First-principles data

rev-vdW-DF2 run on Heusler AlRu2Ti, neutral Al on the Ru site, calculated in a cell of 32 atoms (remark: doubtful) finished: density of states within about 0.4 eV of the Fermi energy = 0.557 states/eV per atom
GGA-PBE run on WTiCAl (R3m), neutral vacant C site, 28-atom host supercell, chemical potentials taken from the elemental phases finished: E_f = 2.0 eV
rev-vdW-DF2 run on Ir2MnTiBr12 (C2) finished: hole effective mass (harmonic mean over directions) = 1.505 m_0, highest spin magnetic moment among all atomic sites = 4.272 μB, mixing energy relative to TiIrBr6 and MnIrBr6 in the C2/c structure = -30.91 meV atom⁻¹
GGA-PBEsol run on C15 Rh2Y, neutral vacant Y site, calculated in a cell of 24 atoms finished: density of states within about 0.4 eV of the Fermi energy = 0.776 states/eV per atom
GGA-PBEsol run on CaF2 (Fm-3m), neutral F interstitial, 24-atom cell, Ca-rich finished: E_f = 7.0 eV
PET-OMat-S (machine-learned potential) run on HfN (Immm) finished: volume per atom = 12 Å³/atom [lab value: HfN (Fm-3m): volume 11.53 Å³/atom (diffraction)]
RPBE run on (11-20) 6R-CaSi2 surface, slab thickness = 7.7 Å finished: density of states within about 0.2 eV of the Fermi energy = 0.303 states/eV per atom
EAM (force field) run on (0001) MoW4 surface (R-3m), slab thickness = 13.7 Å finished: surface energy per unit area = 3.3 J m-2
PBE+D3 run on Pb2K4P2BrCl (Immm) finished: ΔE_f = -0.7 eV per atom
DFT-LDA run on Zn4GeSiO8 (I-4), neutral native Zn interstitial, 28-atom host supercell, chemical potentials taken from the elemental phases finished: E_f = 2.5 eV
r²SCAN run on (11-20) InGaAsSb surface (P3m1), slab thickness = 8.6 Å (remark: doubtful: it includes the strain energy of another functional's geometry) finished: surface energy per unit area = 0.5 J m-2
PW91 run on (001) WZnO4 surface (P2/c), slab thickness = 7.5 Å finished: electron affinity = 4.7 eV